Calculated properties

Compound; Symmetry; Method; Remark; Result; experiment
Y4Co18NiOs; Imm2, No. 44; DFT (r2SCAN); -; "density ρ 8.21 g/cc; signed distance to the hull of all other phases (positive above) 50 meV per atom; cohesive energy 4.83 eV/atom; density of states at the Fermi level 0.77 per eV per atom"; -
CaHfGe2; Pnma, No. 62; DFT (r2SCAN); -; "density ρ 6.45 g/cc; signed distance to the hull of all other phases (positive above) 133 meV per atom; cohesive energy 4.65 eV/atom; density of states at the Fermi level 0.06 per eV per atom"; -
GaCrMoTe4; P3m1; r2SCAN+rVV10; the magnetic order is undecided; "largest site-resolved magnetic moment 3.84 μB; μ_0M 0.20 T; abs(P(E_F)) 96 %; min(E_non-FM) − E_FM 0.0 meV per magnetic atom"; -
Ba2Ti2Te5; P2/c; DFT (r2SCAN); -; volume 35 Å³/atom; -
(212)-oriented Nb12MoSn3 surface; Pmmm, No. 47; DFT (r2SCAN); -; work function Φ 4.0 eV; -
BaCr2SnS5; C2/m; DFT (r2SCAN); -; formation enthalpy -1.2 eV/atom; -
NaAgSiF6; Pnma, No. 62; DFT (r2SCAN); -; formation enthalpy -2.9 eV/atom; -
In2Sn7S21; Cm, No. 8; a learned potential, on a structure that the potential relaxed and DFT didn't; -; "equilibrium volume V_0 from ML force field relaxation only (no DFT relaxation) 27.34 Å³/atom; formation energy from a machine-learning potential on its own relaxed structure without DFT relaxation -0.418 eV/atom; ML-potential decomposition energy (negative if stable, structure relaxed by the potential and not by DFT) 71 meV per atom"; -
Cr3Pt4Ga; Cmmm, No. 65; DFT (r2SCAN); -; bulk modulus K 196 GPa; -
Fe2MnGe; P4/mmm, No. 123; DFT (r2SCAN); -; "largest site-resolved magnetic moment 2.84 μB; μ_0M 1.76 T; abs(P(E_F)) 24 %; min(E_non-FM) − E_FM 45.2 meV per magnetic atom"; Fe2MnGe (alloy, P63/mmc): saturation moment per atom = 1.375 μB (saturation magnetization)
(20-1)-oriented Ti2CrCoAs2 surface; P21/m, No. 11; r2SCAN+rVV10; -; surface energy per unit area 2.1 J m⁻²; -
KCrTe2; Fd-3m, No. 227; r2SCAN+rVV10; -; bulk modulus K 40 GPa; -